Relaxed structures from a DFT study of Re on Sb's site in Sb2S3 (Pnma)

They can include metastable forms and reference structures, such as a clean host or a free molecule. Learned potentials proposed many of the starting structures, and made any amorphous part.

A periodic cell (ReS36Sb23, charge +3, net moment 1 μB), relaxed in HSE06 with forces of up to 0.32 eV/Å left:
60
Lattice="0 0 -11.2231 0 -11.4668 0 -11.522 0 0" pbc="T T T"
Sb -5.727 -6.933 -10.411
Sb -9.62 -6.834 -10.355
Sb -1.857 -6.846 -10.389
S -5.787 -1.552 -10.179
S -1.888 -1.488 -10.153
S -9.71 -1.463 -10.087
S -5.778 -9.219 -9.518
Sb -0.033 -2.972 -9.459
S -9.819 -8.991 -9.162
S -1.689 -8.988 -9.17
Sb -3.822 -2.63 -8.956
Sb -7.756 -2.62 -8.925
S -7.641 -6.28 -8.653
S -3.877 -6.284 -8.673
S -11.506 -6.188 -8.696
Re -11.517 -8.338 -7.496
S -7.694 -0.608 -7.407
S -3.845 -0.622 -7.425
Sb -7.753 -8.307 -7.2
Sb -3.78 -8.31 -7.197
S -9.652 -3.494 -6.67
S -1.865 -3.517 -6.681
S -11.497 -10.282 -6.57
S -5.764 -3.477 -6.638
S -9.815 -7.444 -6.062
S -1.709 -7.434 -6.076
Sb -5.765 -1.151 -5.853
S -5.743 -7.279 -5.837
Sb -9.475 -1.39 -5.499
Sb -2.052 -1.402 -5.536
Sb 0 -4.676 -4.97
Sb -7.638 -4.637 -4.944
Sb -3.869 -4.637 -4.939
S -3.859 -10.056 -4.485
S -0.012 -10.285 -4.411
S -7.672 -10.048 -4.445
S -7.74 -2.332 -3.959
S -3.769 -2.328 -3.967
S 0 -2.447 -3.897
Sb -5.76 -8.831 -3.403
Sb -1.958 -8.911 -3.323
Sb -9.544 -8.918 -3.209
S -9.575 -5.265 -3.176
S -1.942 -5.258 -3.178
S -5.757 -5.044 -3.196
S -1.887 -10.899 -1.756
Sb -9.529 -3.255 -1.76
Sb -1.979 -3.239 -1.758
S -9.654 -10.952 -1.747
S -5.741 -10.912 -1.691
Sb -5.759 -3.126 -1.431
S -7.763 -8.07 -0.965
S -11.517 -7.972 -0.918
S -3.752 -8.043 -0.901
S -11.513 -4.317 -0.426
S -7.657 -4.304 -0.368
S -3.852 -4.296 -0.369
Sb -7.597 -10.309 -0.05
Sb -0.009 -10.26 -0.079
Sb -3.907 -10.302 -0.035

A periodic cell (ReS36Sb23, charge -4), relaxed in HSE06:
60
Lattice="0 0 -11.2231 0 -11.4668 0 -11.522 0 0" pbc="T T T"
Sb -5.844 -7.043 -10.43
Sb -1.836 -6.824 -10.306
Sb -9.666 -6.853 -10.226
S -9.641 -1.648 -10.169
S -1.917 -1.722 -10.133
S -5.804 -1.585 -10.118
S -5.915 -9.332 -9.497
Sb -11.514 -2.806 -8.823
Sb -3.87 -2.658 -8.826
Sb -7.736 -2.619 -8.834
S -9.82 -8.916 -8.719
S -1.605 -8.911 -8.688
S -3.978 -6.313 -8.68
S -7.551 -6.28 -8.597
S -11.49 -6.22 -8.521
S -0.022 -0.689 -7.515
S -7.728 -0.554 -7.43
S -3.849 -0.616 -7.432
Sb -3.763 -8.362 -7.326
Re -11.496 -8.128 -7.181
Sb -7.764 -8.355 -7.127
S -1.918 -3.445 -6.662
S -9.614 -3.406 -6.608
S -5.787 -3.401 -6.609
S -1.844 -7.26 -6.01
S -9.626 -7.223 -5.898
S -5.639 -7.028 -5.77
Sb -1.917 -1.172 -5.711
Sb -9.696 -0.91 -5.71
Sb -5.817 -1.191 -5.561
S -11.348 -9.943 -5.465
Sb -11.458 -4.496 -4.914
Sb -7.732 -4.498 -4.9
Sb -3.858 -4.587 -4.809
S -7.796 -10.054 -4.612
S -3.829 -10.107 -4.623
S -3.843 -2.255 -3.943
S -0.037 -2.266 -3.927
S -7.674 -2.24 -3.917
Sb -9.778 -8.947 -3.81
Sb -5.219 -8.264 -3.688
Sb -2.348 -8.313 -3.747
S -9.59 -5.115 -3.162
S -1.924 -5.152 -3.15
S -5.758 -5.078 -3.12
S -9.873 -10.997 -2.009
S -1.897 -10.994 -1.712
S -5.523 -10.887 -1.63
Sb -9.57 -3.168 -1.507
Sb -1.919 -3.231 -1.461
Sb -5.744 -3.115 -1.516
S -7.863 -8.101 -0.822
S -11.514 -7.988 -0.692
S -3.602 -8.103 -0.589
S -11.479 -4.417 -0.4
S -3.857 -4.369 -0.351
S -7.646 -4.334 -0.382
Sb -11.474 -10.412 -0.27
Sb -7.413 -10.352 -0.091
Sb -3.672 -10.468 -0.03

A periodic cell (ReS36Sb23, charge +5, net moment 1 μB), relaxed in DD-RSH-CAM:
60
Lattice="0 0 -11.2231 0 -11.4668 0 -11.522 0 0" pbc="T T T"
Sb -9.542 -6.945 -10.464
Sb -1.821 -6.886 -10.428
Sb -5.845 -6.836 -10.334
S -5.752 -1.539 -10.161
S -9.701 -1.476 -10.056
S -1.864 -1.468 -10.124
Sb -0.029 -2.963 -9.427
S -5.597 -9.139 -9.345
S -9.84 -9.026 -9.147
S -1.759 -8.99 -9.026
Sb -7.718 -2.617 -8.904
Sb -3.794 -2.593 -8.905
S -11.509 -6.216 -8.665
S -3.878 -6.13 -8.654
S -7.667 -6.318 -8.631
Sb -3.963 -8.232 -7.465
Re -0.203 -8.18 -7.486
S -7.681 -0.613 -7.389
S -3.821 -0.565 -7.373
Sb -7.869 -8.48 -7.321
S -1.822 -3.448 -6.651
S -11.259 -10.338 -6.639
S -9.611 -3.569 -6.642
S -5.747 -3.462 -6.627
S -1.712 -7.583 -6.081
S -9.789 -7.436 -6.052
S -5.812 -7.363 -5.948
Sb -5.754 -1.145 -5.816
Sb -9.464 -1.426 -5.514
Sb -2.034 -1.347 -5.501
Sb -11.486 -4.646 -4.926
Sb -7.62 -4.628 -4.941
Sb -3.849 -4.599 -4.912
S -11.374 -10.273 -4.593
S -7.693 -10.106 -4.577
S -3.889 -9.94 -4.385
S -7.729 -2.342 -3.933
S -3.762 -2.304 -3.938
S -11.499 -2.455 -3.829
Sb -9.577 -8.77 -3.718
Sb -5.858 -8.704 -3.622
S -9.56 -5.28 -3.165
S -5.716 -5.087 -3.188
S -1.948 -5.286 -3.15
Sb -2.146 -8.846 -2.944
S -1.857 -11.007 -1.788
S -9.647 -10.903 -1.78
S -5.872 -10.882 -1.708
Sb -9.517 -3.273 -1.741
Sb -1.97 -3.283 -1.704
Sb -5.724 -3.196 -1.405
S -3.707 -8.135 -0.975
S -7.724 -8.047 -0.757
S -0.028 -8.031 -0.836
S -11.51 -4.352 -0.392
S -7.629 -4.353 -0.321
S -3.819 -4.339 -0.286
Sb -11.496 -10.403 -0.125
Sb -7.787 -10.426 -0.136
Sb -4.031 -10.43 -0.07

A periodic cell (ReS36Sb23, charge +4, net moment 2 μB), relaxed in DD-RSH-CAM:
60
Lattice="0 0 -11.2231 0 -11.4668 0 -11.522 0 0" pbc="T T T"
Sb -9.588 -6.906 -10.405
Sb -5.752 -6.91 -10.372
Sb -1.904 -6.908 -10.43
S -5.791 -1.531 -10.17
S -1.901 -1.468 -10.164
S -9.71 -1.443 -10.096
S -5.769 -9.238 -9.532
Sb -0.038 -2.933 -9.456
S -9.822 -9.022 -9.134
S -1.706 -9.009 -9.134
Sb -7.76 -2.601 -8.915
Sb -3.822 -2.613 -8.947
S -7.633 -6.301 -8.656
S -3.895 -6.298 -8.671
S -11.484 -6.17 -8.715
Re -0.036 -8.179 -7.513
S -7.702 -0.589 -7.385
S -3.839 -0.604 -7.403
Sb -3.813 -8.352 -7.223
Sb -7.784 -8.348 -7.21
S -9.644 -3.505 -6.65
S -1.871 -3.525 -6.667
S -5.768 -3.474 -6.638
S -11.468 -10.304 -6.531
S -1.732 -7.405 -6.112
S -9.819 -7.438 -6.047
S -5.757 -7.29 -5.862
Sb -5.767 -1.154 -5.836
Sb -9.473 -1.391 -5.498
Sb -2.054 -1.404 -5.541
Sb -11.52 -4.665 -4.942
Sb -7.645 -4.636 -4.943
Sb -3.876 -4.635 -4.939
S -11.503 -10.276 -4.496
S -3.846 -9.998 -4.494
S -7.664 -10.017 -4.44
S -7.729 -2.333 -3.951
S -3.781 -2.329 -3.959
S -0.003 -2.45 -3.859
Sb -5.755 -8.743 -3.48
Sb -1.972 -8.883 -3.265
Sb -9.505 -8.885 -3.183
S -9.571 -5.275 -3.164
S -1.952 -5.275 -3.17
S -5.761 -5.079 -3.189
S -9.662 -10.951 -1.774
S -1.858 -10.914 -1.803
S -5.725 -10.883 -1.722
Sb -9.525 -3.261 -1.75
Sb -1.982 -3.256 -1.75
Sb -5.757 -3.181 -1.426
S -7.781 -8.071 -0.959
S -11.519 -7.99 -0.901
S -3.703 -8.037 -0.918
S -11.509 -4.323 -0.417
S -7.664 -4.327 -0.332
S -3.841 -4.327 -0.333
Sb -11.515 -10.308 -0.093
Sb -7.565 -10.337 -0.064
Sb -3.906 -10.315 -0.061

A periodic cell (ReS36Sb23, charge +2, net moment 2 μB), relaxed in DD-RSH-CAM:
60
Lattice="0 0 -11.2231 0 -11.4668 0 -11.522 0 0" pbc="T T T"
Sb -11.493 -10.262 -11.213
Sb -7.573 -10.318 -11.215
Sb -3.902 -10.34 -11.219
Sb -9.514 -6.801 -10.592
Sb -2.11 -6.847 -10.459
Sb -5.803 -6.852 -10.365
S -5.771 -1.457 -10.183
S -9.622 -1.416 -10.191
S -1.95 -1.433 -10.184
S -5.785 -9.116 -9.393
S -9.864 -8.873 -9.235
S -1.632 -8.954 -9.105
Sb -7.71 -2.489 -8.904
Sb -3.849 -2.509 -8.896
Sb -0.015 -2.459 -8.925
S -7.72 -6.259 -8.65
S -11.469 -5.957 -8.739
S -3.88 -6.266 -8.642
Re -0.016 -7.85 -7.711
Sb -7.738 -8.411 -7.374
S -7.693 -0.527 -7.359
S -3.848 -0.542 -7.357
S -0.006 -0.508 -7.355
Sb -3.755 -8.358 -7.215
S -9.584 -3.433 -6.636
S -5.769 -3.444 -6.636
S -1.915 -3.438 -6.641
S -9.926 -7.734 -6.143
S -1.69 -7.378 -6.146
S -5.766 -7.32 -5.929
Sb -9.627 -1.199 -5.653
Sb -5.77 -1.215 -5.621
Sb -1.937 -1.211 -5.642
Sb -7.669 -4.556 -4.913
Sb -3.823 -4.563 -4.927
Sb 0 -4.591 -4.871
S -7.698 -10.027 -4.486
S -3.861 -10.015 -4.532
S -0.023 -10.216 -4.317
S -7.657 -2.346 -3.88
S -3.855 -2.342 -3.909
S 0 -2.348 -3.899
Sb -5.783 -8.702 -3.634
Sb -1.888 -8.97 -3.271
Sb -9.666 -8.98 -3.216
S -5.743 -5.254 -3.189
S -9.593 -5.241 -3.166
S -1.91 -5.233 -3.174
S -1.985 -10.896 -1.656
S -5.726 -10.794 -1.655
S -9.559 -10.926 -1.646
Sb -9.586 -3.252 -1.647
Sb -5.729 -3.331 -1.618
Sb -1.895 -3.26 -1.627
S -7.729 -8.004 -0.862
S -0.011 -8.008 -0.949
S -3.795 -7.974 -0.785
S -11.499 -4.283 -0.371
S -3.76 -4.396 -0.322
S -7.676 -4.335 -0.34

A periodic cell (ReS36Sb23, charge +1, net moment 3 μB), relaxed in DD-RSH-CAM:
60
Lattice="0 0 -11.2231 0 -11.4668 0 -11.522 0 0" pbc="T T T"
Sb -3.904 -10.287 -11.207
Sb -5.733 -6.876 -10.4
Sb -9.524 -6.8 -10.447
Sb -1.943 -6.796 -10.449
S -5.787 -1.451 -10.179
S -9.627 -1.434 -10.184
S -1.949 -1.441 -10.18
S -5.745 -9.127 -9.419
S -9.817 -8.933 -9.172
S -1.663 -8.931 -9.17
Sb -7.714 -2.507 -8.912
Sb -3.856 -2.515 -8.91
Sb -0.022 -2.487 -8.921
S -3.834 -6.236 -8.651
S -11.498 -6.067 -8.735
S -7.648 -6.241 -8.644
Re -11.495 -8.023 -7.622
S -7.697 -0.543 -7.365
S -3.856 -0.546 -7.368
S -0.012 -0.52 -7.364
Sb -7.728 -8.319 -7.243
Sb -3.735 -8.306 -7.237
S -9.604 -3.439 -6.638
S -5.768 -3.45 -6.633
S -1.926 -3.44 -6.645
S -9.8 -7.49 -6.066
S -1.672 -7.431 -6.085
S -5.73 -7.286 -5.867
Sb -9.627 -1.211 -5.64
Sb -5.782 -1.212 -5.642
Sb -1.936 -1.213 -5.649
Sb -7.683 -4.567 -4.911
Sb -3.847 -4.565 -4.904
Sb -0.003 -4.599 -4.892
S -7.664 -10.036 -4.485
S -3.854 -10.05 -4.489
S -11.518 -10.2 -4.388
S -7.686 -2.337 -3.907
S -3.853 -2.333 -3.906
S -0.007 -2.348 -3.916
Sb -5.756 -8.75 -3.536
Sb -9.643 -8.962 -3.281
Sb -1.873 -8.973 -3.292
S -9.602 -5.228 -3.167
S -5.759 -5.21 -3.169
S -1.916 -5.224 -3.164
S -9.564 -10.901 -1.671
S -1.937 -10.89 -1.66
S -5.739 -10.824 -1.657
Sb -5.748 -3.258 -1.608
Sb -9.591 -3.245 -1.637
Sb -1.907 -3.243 -1.633
S -11.503 -7.985 -0.932
S -7.728 -7.991 -0.848
S -3.757 -7.984 -0.822
S -11.509 -4.289 -0.366
S -7.681 -4.318 -0.346
S -3.812 -4.323 -0.346
Sb -7.585 -10.29 -0.007
Sb -11.506 -10.244 -0.004

A periodic cell (ReS36Sb23, net moment 2 μB), relaxed in DD-RSH-CAM:
60
Lattice="0 0 -11.2231 0 -11.4668 0 -11.522 0 0" pbc="T T T"
Sb -5.762 -7.008 -10.519
Sb -9.686 -6.931 -10.172
Sb -1.832 -6.889 -10.236
S -9.626 -1.519 -10.176
S -5.783 -1.481 -10.162
S -1.936 -1.521 -10.173
S -5.772 -9.315 -9.613
Sb -7.703 -2.565 -8.914
Sb -3.851 -2.567 -8.913
Sb -0.015 -2.619 -8.928
S -9.855 -9.031 -8.803
S -1.672 -8.985 -8.84
S -3.964 -6.299 -8.66
S -7.57 -6.323 -8.616
S -0.004 -6.221 -8.492
S -7.692 -0.587 -7.37
S -3.838 -0.588 -7.374
S -0.003 -0.636 -7.411
Sb -3.762 -8.326 -7.264
Sb -7.746 -8.342 -7.195
Re -0.007 -8.2 -7.172
S -9.597 -3.475 -6.614
S -5.757 -3.468 -6.604
S -1.919 -3.476 -6.618
S -1.903 -7.264 -5.951
S -9.629 -7.303 -5.917
S -5.757 -7.192 -5.765
Sb -9.615 -1.228 -5.663
Sb -1.903 -1.225 -5.675
Sb -5.763 -1.24 -5.625
S -0.03 -9.753 -5.194
Sb -11.5 -4.577 -4.872
Sb -7.659 -4.578 -4.867
Sb -3.834 -4.568 -4.862
S -7.653 -10.008 -4.459
S -3.875 -10.013 -4.508
S -11.52 -2.341 -3.896
S -7.682 -2.323 -3.896
S -3.839 -2.32 -3.886
Sb -9.635 -8.795 -3.575
Sb -1.882 -8.805 -3.644
Sb -5.752 -8.605 -3.602
S -9.588 -5.23 -3.139
S -5.752 -5.189 -3.117
S -1.913 -5.228 -3.141
S -9.73 -10.92 -2
S -1.816 -10.893 -1.987
S -5.74 -10.899 -1.765
Sb -9.581 -3.273 -1.564
Sb -1.902 -3.275 -1.572
Sb -5.746 -3.23 -1.554
S -7.819 -8.027 -0.915
S -3.705 -8.015 -0.848
S 0 -8.004 -0.731
Sb -0.013 -10.411 -0.344
S -11.497 -4.383 -0.335
S -7.658 -4.344 -0.315
S -3.829 -4.344 -0.322
Sb -7.617 -10.316 -0.204
Sb -3.917 -10.315 -0.142

A periodic cell (ReS36Sb23, charge -1, net moment 3 μB), relaxed in DD-RSH-CAM with forces of up to 0.16 eV/Å left:
60
Lattice="0 0 -11.2231 0 -11.4668 0 -11.522 0 0" pbc="T T T"
Sb -5.706 -6.998 -10.326
Sb -9.656 -6.949 -10.275
Sb -1.877 -6.924 -10.242
S -9.645 -1.65 -10.17
S -1.948 -1.609 -10.17
S -5.794 -1.584 -10.146
S -5.677 -9.218 -9.29
S -9.871 -9.011 -8.864
Sb -7.711 -2.665 -8.887
Sb -0.041 -2.743 -8.911
Sb -3.857 -2.642 -8.893
S -1.684 -8.994 -8.839
S -7.6 -6.275 -8.592
S -11.5 -6.164 -8.508
S -3.894 -6.239 -8.536
S -0.015 -0.705 -7.497
S -7.713 -0.638 -7.424
S -3.857 -0.603 -7.419
Sb -7.699 -8.364 -7.319
Re -0.018 -8.169 -7.259
Sb -3.79 -8.348 -7.176
S -9.618 -3.489 -6.63
S -5.768 -3.456 -6.612
S -1.936 -3.453 -6.615
S -9.634 -7.252 -5.987
S -1.817 -7.169 -5.962
S -5.859 -7.167 -5.84
Sb -9.646 -1.221 -5.713
Sb -1.941 -1.122 -5.725
S -0.135 -9.899 -5.58
Sb -5.786 -1.226 -5.62
Sb -7.677 -4.578 -4.851
Sb -3.818 -4.526 -4.894
Sb -0.024 -4.53 -4.856
S -7.712 -10.165 -4.606
S -3.709 -9.98 -4.624
Sb -1.726 -8.865 -3.946
S -7.696 -2.307 -3.913
S -3.861 -2.282 -3.912
S -0.005 -2.295 -3.875
Sb -9.236 -8.425 -3.755
Sb -6.298 -8.361 -3.672
S -9.606 -5.2 -3.144
S -5.752 -5.184 -3.14
S -1.941 -5.189 -3.148
S -1.797 -10.924 -1.821
S -9.578 -10.922 -1.717
S -5.765 -10.859 -1.662
Sb -1.916 -3.229 -1.574
Sb -9.589 -3.237 -1.549
Sb -5.757 -3.25 -1.531
S -3.679 -8.029 -0.728
S -7.786 -8.1 -0.627
S -0.001 -8.011 -0.647
S -11.519 -4.377 -0.384
S -7.67 -4.385 -0.336
S -3.827 -4.364 -0.342
Sb -11.486 -10.436 -0.179
Sb -3.818 -10.379 -0.16
Sb -7.665 -10.472 -0.067

A periodic cell (ReS36Sb23, charge -2, net moment 2 μB), relaxed in DD-RSH-CAM:
60
Lattice="0 0 -11.2231 0 -11.4668 0 -11.522 0 0" pbc="T T T"
Sb -5.716 -7.024 -10.356
Sb -9.681 -6.864 -10.34
Sb -1.865 -6.897 -10.23
S -9.639 -1.664 -10.163
S -1.938 -1.625 -10.153
S -5.776 -1.588 -10.134
S -5.723 -9.233 -9.319
S -9.882 -8.948 -8.86
Sb -0.033 -2.754 -8.875
Sb -7.703 -2.653 -8.865
Sb -3.847 -2.654 -8.867
S -1.704 -8.98 -8.837
S -7.618 -6.265 -8.623
S -11.487 -6.18 -8.556
S -3.911 -6.252 -8.546
S -0.005 -0.681 -7.508
Sb -7.775 -8.352 -7.365
S -7.708 -0.614 -7.434
S -3.851 -0.591 -7.429
Re -0.028 -8.166 -7.274
Sb -3.807 -8.352 -7.142
S -9.611 -3.456 -6.627
S -5.765 -3.429 -6.608
S -1.924 -3.417 -6.616
S -9.656 -7.212 -6.004
S -1.851 -7.202 -5.941
S -5.838 -7.125 -5.848
Sb -9.659 -1.174 -5.718
Sb -1.937 -1.051 -5.72
Sb -5.775 -1.2 -5.608
S -0.101 -9.886 -5.512
Sb -3.802 -4.512 -4.896
Sb -0.014 -4.498 -4.866
Sb -7.66 -4.56 -4.838
S -7.724 -10.14 -4.585
S -3.724 -10.042 -4.645
Sb -1.75 -8.885 -3.953
S -11.517 -2.261 -3.895
S -7.682 -2.282 -3.912
S -3.848 -2.248 -3.94
Sb -9.234 -8.375 -3.762
Sb -6.311 -8.308 -3.685
S -1.932 -5.15 -3.155
S -9.599 -5.167 -3.148
S -5.731 -5.138 -3.136
S -1.819 -10.968 -1.76
S -9.633 -10.946 -1.71
S -5.78 -10.894 -1.662
Sb -9.578 -3.203 -1.531
Sb -5.734 -3.191 -1.516
Sb -1.911 -3.193 -1.548
S -3.693 -8.056 -0.72
S -0.011 -8.013 -0.659
S -7.813 -8.115 -0.648
S -11.513 -4.37 -0.398
S -7.645 -4.365 -0.365
S -3.815 -4.359 -0.352
Sb -7.69 -10.472 -0.079
Sb -11.509 -10.427 -0.148
Sb -3.855 -10.392 -0.133

A periodic cell (ReS36Sb23, charge -3, net moment 1 μB), relaxed in DD-RSH-CAM with forces of up to 0.11 eV/Å left:
60
Lattice="0 0 -11.2231 0 -11.4668 0 -11.522 0 0" pbc="T T T"
Sb -5.7 -7.044 -10.372
Sb -9.677 -6.829 -10.346
Sb -1.837 -6.816 -10.289
S -9.643 -1.698 -10.159
S -1.936 -1.659 -10.157
S -5.775 -1.61 -10.136
S -5.702 -9.253 -9.342
Sb -7.708 -2.67 -8.856
S -9.904 -8.932 -8.826
S -1.662 -8.912 -8.825
Sb -0.039 -2.788 -8.837
Sb -3.839 -2.665 -8.847
S -7.621 -6.265 -8.633
S -11.509 -6.227 -8.576
S -3.902 -6.24 -8.575
S -0.013 -0.681 -7.527
S -7.707 -0.622 -7.447
S -3.849 -0.589 -7.445
Sb -7.808 -8.335 -7.343
Re -0.007 -8.152 -7.254
Sb -3.726 -8.341 -7.199
S -9.625 -3.448 -6.648
S -5.761 -3.43 -6.617
S -1.928 -3.417 -6.626
S -9.667 -7.223 -5.978
S -1.841 -7.204 -5.92
S -5.85 -7.109 -5.849
Sb -9.668 -1.166 -5.724
Sb -1.918 -0.995 -5.724
Sb -5.774 -1.203 -5.604
S -0.106 -9.933 -5.47
Sb -3.797 -4.51 -4.902
Sb -0.018 -4.489 -4.873
Sb -7.651 -4.573 -4.833
S -3.698 -10.102 -4.678
S -7.7 -10.16 -4.566
S -3.851 -2.243 -3.952
Sb -1.754 -8.918 -3.94
S -7.693 -2.272 -3.946
S -11.512 -2.246 -3.911
Sb -9.225 -8.404 -3.746
Sb -6.317 -8.278 -3.703
S -9.597 -5.16 -3.151
S -1.932 -5.137 -3.16
S -5.741 -5.107 -3.139
S -9.643 -10.96 -1.686
S -1.823 -10.969 -1.746
S -5.799 -10.898 -1.631
Sb -9.57 -3.211 -1.493
Sb -1.92 -3.188 -1.523
Sb -5.747 -3.144 -1.499
S -3.697 -8.066 -0.722
S -0.011 -8.003 -0.694
S -7.826 -8.114 -0.638
S -11.516 -4.4 -0.408
S -7.635 -4.384 -0.368
S -3.844 -4.361 -0.382
Sb -7.709 -10.469 -0.055
Sb -3.889 -10.388 -0.088
Sb -0.005 -10.403 -0.136

A periodic cell (ReS36Sb23, charge +2), relaxed in DD-RSH-CAM:
60
Lattice="0 0 -11.2231 0 -11.4668 0 -11.522 0 0" pbc="T T T"
Sb -11.492 -10.27 -11.219
Sb -7.55 -10.34 -11.215
Sb -3.92 -10.344 -11.197
Sb -2.067 -6.861 -10.575
Sb -9.351 -6.846 -10.564
Sb -5.71 -6.861 -10.336
S -5.799 -1.457 -10.161
S -9.628 -1.403 -10.172
S -1.973 -1.416 -10.172
S -5.726 -9.154 -9.454
S -9.875 -8.881 -9.147
S -1.575 -8.883 -9.14
Sb -7.729 -2.496 -8.879
Sb -3.864 -2.506 -8.876
Sb -0.035 -2.415 -8.91
S -3.819 -6.286 -8.65
S -11.462 -5.768 -8.67
S -7.627 -6.3 -8.646
Re -11.481 -7.662 -7.808
Sb -7.737 -8.433 -7.268
S -7.71 -0.54 -7.33
S -3.866 -0.541 -7.339
S -0.029 -0.49 -7.327
Sb -3.69 -8.397 -7.25
S -9.611 -3.44 -6.619
S -5.78 -3.447 -6.613
S -1.947 -3.441 -6.628
S -9.884 -7.612 -6.178
S -1.567 -7.527 -6.175
S -5.724 -7.267 -5.917
Sb -9.638 -1.211 -5.614
Sb -5.795 -1.211 -5.601
Sb -1.948 -1.214 -5.634
Sb -7.701 -4.561 -4.916
Sb -3.859 -4.559 -4.899
Sb -0.018 -4.614 -4.832
S -7.677 -9.976 -4.543
S -3.835 -9.994 -4.534
S -11.512 -10.21 -4.335
S -3.885 -2.351 -3.863
S -0.018 -2.361 -3.881
S -7.688 -2.348 -3.88
Sb -5.75 -8.644 -3.702
Sb -9.66 -8.972 -3.234
Sb -1.852 -8.989 -3.228
S -5.777 -5.254 -3.174
S -9.614 -5.242 -3.149
S -1.929 -5.239 -3.143
S -9.51 -10.916 -1.666
S -1.962 -10.921 -1.656
S -5.734 -10.791 -1.645
Sb -9.612 -3.255 -1.618
Sb -5.756 -3.337 -1.601
Sb -1.914 -3.244 -1.621
S -11.499 -8.019 -0.964
S -7.704 -7.992 -0.853
S -3.749 -7.996 -0.835
S -0.001 -4.281 -0.357
S -7.723 -4.367 -0.306
S -3.793 -4.37 -0.318

A periodic cell (ReS36Sb23, net moment 4 μB), relaxed in DD-RSH-CAM with forces of up to 0.12 eV/Å left:
60
Lattice="0 0 -11.2231 0 -11.4668 0 -11.522 0 0" pbc="T T T"
Sb -5.749 -6.973 -10.418
Sb -1.862 -6.892 -10.263
Sb -9.658 -6.94 -10.243
S -9.636 -1.566 -10.171
S -5.789 -1.51 -10.162
S -1.934 -1.543 -10.172
S -5.646 -9.251 -9.463
S -9.893 -9.018 -8.857
S -1.699 -8.987 -8.906
Sb -0.026 -2.684 -8.938
Sb -7.703 -2.599 -8.905
Sb -3.853 -2.581 -8.91
S -7.575 -6.309 -8.585
S -3.92 -6.241 -8.619
S -11.519 -6.169 -8.5
S -0.004 -0.688 -7.446
S -7.692 -0.607 -7.384
S -3.845 -0.585 -7.395
Sb -3.795 -8.296 -7.251
Re -0.067 -8.172 -7.263
Sb -7.761 -8.352 -7.22
S -9.595 -3.483 -6.619
S -5.757 -3.473 -6.61
S -1.929 -3.494 -6.622
S -1.881 -7.163 -5.991
S -9.692 -7.366 -5.918
S -5.791 -7.225 -5.794
Sb -9.613 -1.236 -5.67
Sb -1.887 -1.2 -5.713
Sb -5.757 -1.245 -5.627
S -0.354 -9.916 -5.493
Sb -0.003 -4.56 -4.864
Sb -3.826 -4.547 -4.873
Sb -7.668 -4.589 -4.846
S -7.627 -10.063 -4.491
S -3.887 -9.994 -4.509
S -11.518 -2.317 -3.89
S -7.689 -2.326 -3.896
S -3.857 -2.316 -3.871
Sb -1.796 -8.826 -3.798
Sb -5.786 -8.632 -3.625
Sb -9.466 -8.718 -3.549
S -9.595 -5.232 -3.134
S -5.761 -5.205 -3.119
S -1.916 -5.205 -3.14
S -1.76 -10.86 -1.987
S -9.559 -10.884 -1.825
S -5.771 -10.845 -1.683
Sb -9.579 -3.271 -1.561
Sb -5.747 -3.254 -1.562
Sb -1.909 -3.244 -1.582
S -3.686 -7.985 -0.814
S -7.815 -8.051 -0.728
S -11.486 -7.968 -0.725
S -11.509 -4.368 -0.351
Sb -11.512 -10.391 -0.312
S -7.665 -4.362 -0.311
S -3.817 -4.342 -0.329
Sb -7.66 -10.396 -0.09
Sb -3.898 -10.286 -0.093

A periodic cell (ReS36Sb23, charge -1, net moment 1 μB), relaxed in DD-RSH-CAM:
60
Lattice="0 0 -11.2231 0 -11.4668 0 -11.522 0 0" pbc="T T T"
Sb -5.752 -7.048 -10.498
Sb -1.825 -6.882 -10.271
Sb -9.66 -6.874 -10.246
S -9.64 -1.573 -10.176
S -1.939 -1.586 -10.159
S -5.795 -1.527 -10.14
S -5.752 -9.297 -9.466
S -1.7 -8.941 -8.874
Sb -0.013 -2.713 -8.927
Sb -7.715 -2.605 -8.905
Sb -3.855 -2.61 -8.883
S -9.916 -8.976 -8.82
S -7.618 -6.299 -8.609
S -3.968 -6.281 -8.647
S -11.47 -6.167 -8.573
S -0.001 -0.69 -7.469
S -7.708 -0.606 -7.389
S -3.844 -0.596 -7.4
Sb -7.907 -8.333 -7.252
Sb -3.821 -8.313 -7.269
Re -0.063 -8.116 -7.209
S -9.604 -3.471 -6.606
S -5.769 -3.46 -6.608
S -1.929 -3.486 -6.638
S -1.927 -7.171 -5.989
S -9.736 -7.334 -5.876
S -5.742 -7.182 -5.769
Sb -9.634 -1.206 -5.682
Sb -1.882 -1.189 -5.732
S -0.299 -9.859 -5.556
Sb -5.762 -1.236 -5.612
Sb -11.511 -4.563 -4.871
Sb -7.672 -4.592 -4.854
Sb -3.844 -4.555 -4.869
S -3.903 -10.001 -4.549
S -7.641 -10.027 -4.431
Sb -1.815 -8.763 -3.928
S -7.693 -2.32 -3.908
S -3.851 -2.298 -3.898
S -0.002 -2.323 -3.901
Sb -5.757 -8.59 -3.664
Sb -9.562 -8.843 -3.409
S -9.594 -5.223 -3.136
S -5.76 -5.168 -3.114
S -1.927 -5.203 -3.143
S -9.696 -10.943 -1.918
S -1.83 -10.91 -1.914
S -5.594 -10.924 -1.682
Sb -9.575 -3.255 -1.569
Sb -5.749 -3.207 -1.554
Sb -1.915 -3.248 -1.57
S -7.746 -8.131 -0.814
S -3.685 -8.01 -0.797
S -11.512 -8.01 -0.736
S -11.5 -4.373 -0.37
Sb -11.491 -10.422 -0.305
S -7.654 -4.352 -0.336
S -3.837 -4.343 -0.336
Sb -3.681 -10.364 -0.2
Sb -7.384 -10.374 -0.006
